β-Si3N4 [#176] by GGA-PBEsol → cell parameter a 7.628 Å, c-axis length 2.912 Å [experimental value: a = 7.608, c = 2.911 Å (hexagonal, 298 K, hexagonal form with the shorter c axis)]
Ti2NbTa2C5 [#12], neutral vacant C site (Vac_C) (next to 1 Nb, 2 Ta and 3 Ti), 30-atom cell, from the pure elements by PET-OMAD-S (machine-learned potential) → energy of formation 0.64 eV
TiSn2S6 [#164], Ti-site Sb (Sb_Ti), 1 in 4 by vdW-DF2 (remark: doubtful: it includes the strain energy of another functional's geometry) → substitution energy E_sub 3.87 eV
SnSiGe2 [P3m1], (11-20) surface, 8.3 Å film, hydrogen-capped by GGA-PBE → conduction band minimum below the vacuum level 3.45 eV
SnGeSi4 [#44] by DFT-LDA → hole effective mass (harmonic mean over directions) 0.158 mₑ
WMo3(010) [#65], 6.7 Å film by GGA-PBE → mean nearest-neighbour (NN) spacing 2.678 Å, separation of the film's two opposite outermost atomic planes 4.346 Å, shortest interatomic distance 2.667 Å
CuAu-ordered InGaSb2 [P-4m2] by GGA-PBEsol (remark: doubtful) → polycrystalline shear modulus in the Voigt-Reuss-Hill approximation 19.11 GPa, Young's modulus (Voigt–Reuss–Hill average) 50.47 GPa, elastic constant C11 65.80 GPa, elastic constant C12 38.70 GPa, elastic constant C13 35.35 GPa, elastic constant C33 70.58 GPa
SnBi2Sb2Te7 [#164], neutral Sn-on-Bi antisite (Sn_Bi), 36-atom cell, from the pure elements by PET-OMat-S+D3(BJ) (machine-learned potential) → energy of formation -0.21 eV
Zr2CuSe4 [#227] by r2SCAN meta-GGA (remark: doubtful: it includes the strain energy of another functional's geometry) → heat of formation -1.30 eV atom⁻¹
α-quartz SiO2 [P3121], (0001) surface, 12.9 Å film by PBE0@PBE → ionization potential (IP) 10.17 eV [experimental value: SiO2 (amorphous): ionisation energy = 9.4 eV]
TiBr3, Ti-site Pb (Pb_Ti) in a sheet, 1 in 8 by PET-OMat-S+D3(BJ) (machine-learned potential) → substitution energy E_sub 1.53 eV
SnCdTe2 [#166] by WC → calculated Eg 0.00 eV
A-type Lu2O3 [P-3m1] by MACE-MPA-0+D3(BJ) (machine-learned potential) → volume per atom 12.4 A^3/atom [experimental value: Lu2O3 (I213): volume = 13.94 Å³/atom (diffraction)]
Ti5CN4 [#166], neutral N-on-C antisite (N_C), 40-atom cell by GGA-PBEsol → electronic density of states near the Fermi level (within about 0.4 eV) 0.383 states/eV per atom
Ni7Ag [#225], neutral Ag-on-Ni antisite (Ag_Ni) (next to 2 Ag and 10 Ni), 32-atom cell by r2SCAN meta-GGA → electronic density of states near the Fermi level (within about 0.4 eV) 1.144 states/eV per atom, near-EF spin polarization -74.95 %, cell spin magnetic moment 18.56 μ_B, maximum local spin moment 0.793 μ_B
Ca2ZnN2 [#139], neutral H in an interstitial position (H_i), 25-atom cell, from the pure elements by revPBE (remark: doubtful: it includes the strain energy of another functional's geometry) → energy of formation 0.47 eV
Pb2ZrTiO6 [#6] by GGA-PBEsol → cell parameter a 4.012 Å, length of lattice vector b 7.941 Å, c-axis length 4.264 Å
SnSiO4(010) [#18], 7.4 Å film by WC (remark: doubtful: it includes the strain energy of another functional's geometry) → surface energy σ 1.39 J m-2
MgPb3I8 [#10], freestanding sheet, 1 layer by PBE+D3(BJ) → mean nearest-neighbour (NN) spacing 3.108 Å, out-of-plane distance between the outermost atoms 3.917 Å, cell parameter a 4.407 Å, length of lattice vector b 15.59 Å
YScN2 [P4/mmm] by GGA-PBE → cell parameter a 3.349 Å, c-axis length 4.722 Å, ρ 5.075 g/cm^3, mean nearest-neighbour (NN) spacing 2.361 Å, shortest interatomic distance 2.361 Å
chalcopyrite ZnGeP2(110), 5.8 Å film by DFT-LDA → conduction band minimum below the vacuum level 5.27 eV [experimental value: ZnGeP2 (I-42d): electron affinity = 3.58 eV]
SnGe2 [#164], Sn-site Al (Al_Sn), 1 in 8 by DFT-LDA (remark: doubtful: it includes the strain energy of another functional's geometry) → substitution energy E_sub -0.18 eV
BiSbSTe2 [C2/m], (010) surface, 4.2 Å film by GGA-PBE → ionization potential (IP) 5.08 eV
Rh3Cu2Pd [#189] by PET-OMat-S (machine-learned potential) → compression modulus 188 GPa
Bi4SnGe3O14 [#166] by GGA-PBE → effective mass of electrons 0.83 mₑ
GaAl2As3 [#8] by r2SCAN meta-GGA → calculated width of the largest electronic gap close to EF 1.772 eV, calculated energy gap between occupied and unoccupied states 1.772 eV
bcc Fe [Im-3m] by LDA (VWN) → electronic density of states near the Fermi level (within about 0.2 eV) 1.008 states/eV per atom, average Fermi velocity 3.930 10⁵ m/s, near-EF spin polarization 44.66 %, maximum local spin moment 2.168 μ_B [experimental value: ordered moment = 2.2 μB (for Fe, neutron scattering)]
Na4Bi3SbSe8 [#166] by MACE-MPA-0 (machine-learned potential) → heat of formation -0.72 eV atom⁻¹
ScVB2(010) [#11], 7.6 Å film by r²SCAN+rVV10 → work function φ 3.63 eV
HfTi2C3 [#164] by GGA-PBE (remark: without LO-TO splitting) → top zone-centre optical mode 682 1/cm
InSb(110), 11.5 Å film by r2SCAN meta-GGA → ionization potential (IP) 4.74 eV [experimental value: ionisation energy = 4.77 eV (single crystal, (110) face, photoelectric threshold)]
HgZn5S3Se3 [#156], Zn-site Al (Al_Zn) (site 5 of 5), 20% Al by GGA-PBEsol → cell parameter a 4.005 Å, c-axis length 19.30 Å, mean dopant–neighbour distance over the 4 closest atoms 2.438 Å, change in average atomic volume 2.700 %